First-principles data

Crystal, Space group, Case, Theory, Remark, Result, experiment
monoclinic CoCuTe4(001), P21/c, slab thickness = 12.7 Å, vdW-DF, -, computed band gap 0.00 eV, -
CZr, -, "(001)-oriented film, about 9 Å thick, with molybdenum in place of the outermost zirconium", DFT (PBEsol), -, density of states within about 0.2 eV of the Fermi level 0.553 states/eV per atom, -
hexagonal Fe3Ge2, P-6m2, "aluminum atom occupying an iron lattice site (Al_Fe) (next to 6 Fe and 5 Ge), 16.7% Al-doped", r2SCAN meta-GGA, -, density of states within about 0.4 eV of the Fermi level 0.560 states/eV per atom; spin polarisation near the Fermi level -38.71 %; net spin moment of the cell 9.967 μB; largest spin moment on one atom 2.728 μB, -
hexagonal B2Ti, -, -, DFT (PBEsol), -, lattice constant a 3.017 Å; lattice constant c 3.185 Å; density 4.595 g/cm³; mean distance to the nearest neighbour 1.948 Å; shortest distance between two atoms 1.742 Å, "a = 3.03 Å, density = 4.5 g/cm³ (whisker)"
α-ILiO3(10-10), -, slab thickness = 18.7 Å, MACE-MPA-0 (machine-learned potential), -, surface energy 0.36 J/m2, -
tetragonal FeGa3, P42/mnm, "manganese atom occupying an iron lattice site (Mn_Fe), 25% Mn-doped", DFT (PBEsol), -, lattice constant a 6.195 Å; lattice constant c 6.547 Å; mean distance from the doped site to its 9 nearest neighbours 2.454 Å; change in volume per atom 0.800 %, -
orthorhombic ordered Hf0.5Zr0.5Si(100), Pmn21, slab thickness = 5.6 Å, DFT (PBE), doubtful, density of states within about 0.2 eV of the Fermi level 0.381 states/eV per atom, -
tetragonal SeTa2, P4/nmm, "hafnium atom occupying a tantalum lattice site (Hf_Ta) (8-fold site), substitution level 1/16", r2SCAN+D3(BJ), -, substitution energy -1.21 eV, -
PtS2Se2Zr, -, "iodine atom occupying a sulfur lattice site (I_S) (next to 1 Pt and 2 Zr) in a sheet, 25% I-doped", DFT (PBE), doubtful, work function 5.22 eV, -
SSeTi, -, two-dimensional (2D) nanosheet, DFT (PBEsol), -, computed band gap 0.40 eV, -
orthorhombic AsMg3P, Cmme, -, rSCAN, -, hole mass (harmonic mean over directions) 0.534 m_e, -
monoclinic ordered HfS1.5Se0.5, Cm, "two-dimensional (2D) nanosheet, 1 monolayer", PET-OMAD-S+D3(BJ) (machine-learned potential), -, cleavage energy 0.66 J/m2, -
cubic N4ScTi3, Pm-3m, "neutral nitrogen vacancy (V_N) (next to 2 Sc and 4 Ti), simulation box of 32 atoms", DFT (PBE), -, density of states within about 0.4 eV of the Fermi level 0.401 states/eV per atom, -
monoclinic ordered Co3NiSi1.5Ge0.5, Pm, -, SCAN, doubtful: it includes the strain energy of another functional's geometry, formation energy -0.38 eV/atom, -
Al8P4Sb3As, R3m, -, DFT (PBE), -, electron effective mass 0.25 m_e, -
hexagonal ordered Ta0.5Nb0.5N(11-20), P-6m2, slab thickness = 4.4 Å, DFT (PBE), -, density of states within about 0.2 eV of the Fermi level 0.925 states/eV per atom, -
full-Heusler AlCo2Fe, -, "neutral iron-on-aluminum antisite defect (Fe_Al), supercell size: 32 atoms, reference: pure elements", DFT (PBEsol), -, formation energy 1.37 eV, -
CdSn5O6, Pmm2, "S substituting for O (site 1 of 4), 1 in 12", SevenNet-0 (machine-learned potential), doubtful: it includes the strain energy of another functional's geometry, substitution energy 1.94 eV, -
monoclinic AuInSn(001), C2/m, slab thickness = 11.6 Å, DFT (PBE), -, density of states within about 0.2 eV of the Fermi level 0.420 states/eV per atom, -
orthorhombic Ge3MgO6Sn2, Pmm2, -, rVV10, -, volume 16.7 Å³/atom, -
Ge3H, -, "two-dimensional (2D) nanosheet, Br substituted for the outermost H atoms", DFT (PBEsol), -, computed smallest direct gap 0.229 eV, -
monoclinic Ge2O6Sn(001), C2/c, slab thickness = 5.3 Å, DFT (PBEsol), -, ionization potential 7.08 eV, -
rock-salt ClK(110), -, slab thickness = 13.5 Å, DFT (PBE), -, surface energy 0.25 J/m2, ClK (Fm-3m): surface energy = 0.11 J/m² (298 K)
trigonal ordered In0.75Al0.25P(11-20), P3m1, slab thickness = 6.1 Å, HSE06@PBE, -, computed smallest direct gap 1.892 eV, "In0.75Al0.25P (alloy, P63mc): band gap = 2.05 eV (nanostructure, 300 K, cathodoluminescence)"